Calculated properties

Within TASK, MnAu5Al [P4/mmm] is found to have a total magnetic moment per atom of 0.70 μ_B/atom.

Within vdW-DF2, Al4CoGd2Ge2 [I4/mmm] is found to have a total magnetic moment per atom of 1.56 μ_B/atom.

NiFeTe [P-3m1] was studied in rVV10 (remark: doubtful: differences from other cells or methods may come from unequal k-meshes, smearings or other settings), where its total magnetic moment per atom equals 0.89 μ_B/atom.

Within DFT-r2SCAN, FeScSi(1 0 0) [P4/nmm] (t_film = 7.8 Å) (remark: doubtful) is found to have a total magnetic moment per atom of 0.09 μ_B/atom.

Within DFT-r2SCAN, the (11-20) surface of CoNi3 [P-6m2] (4.9 Å film) is found to have a total magnetic moment per atom of 1.08 μ_B/atom.

GdSi (gadolinium monosilicide) [Pnma] was studied in DFT-HSE06, where its total magnetic moment per atom equals 3.69 μ_B/atom. In the lab, it shows a saturation moment per atom of 3.65 μB (single crystal, in a saturating field, 4.2 K, pulsed-field magnetization up to 40 T).

Pt5Mn [Cmmm] was studied in DFT-HSE06, where its total magnetic moment per atom equals 0.96 μ_B/atom.

A (100) film of Rb2NaMnF6 (about 12 Å thick, with Cl for the outermost F) was studied in DFT-HSE06, where its total magnetic moment per atom equals 0.40 μ_B/atom.

Within DFT-PBEsol, Co3Si(1 0 0) [I4/mmm] (t_film = 3.5 Å) is found to have a total magnetic moment per atom of 1.07 μ_B/atom.

Within DFT-r2SCAN, a 2D sheet of ReNb3Se8 [Cm] (2-layer slab) is found to have a total magnetic moment per atom of 0.14 μ_B/atom.

Within DFT-HSE06, Al3Co2(1 0 1) [I4/mmm] (t_film = 8.6 Å) is found to have a total magnetic moment per atom of 0.38 μ_B/atom.

AlAuPr(0 1 0) [Pnma] (t_film = 4.5 Å) was studied in DFT-PBEsol, where its total magnetic moment per atom equals 0.90 μ_B/atom.

VAl3O6 [Cm] was studied in DFT-r2SCAN, where its total magnetic moment per atom equals 0.20 μ_B/atom.

Within HSE12s, FeY2C2(0 0 1) [C2/m] (t_film = 16.9 Å) is found to have a total magnetic moment per atom of 0.36 μ_B/atom.

Within DFT-r2SCAN, MnCu2SiS4(1 0 0) [I-42m] (t_film = 10.6 Å) is found to have a total magnetic moment per atom of 0.62 μ_B/atom.

Within DFT-r2SCAN, Co2Zr3Mg(1 1 0) [P4/mmm] (t_film = 6.5 Å) is found to have a total magnetic moment per atom of 0.18 μ_B/atom.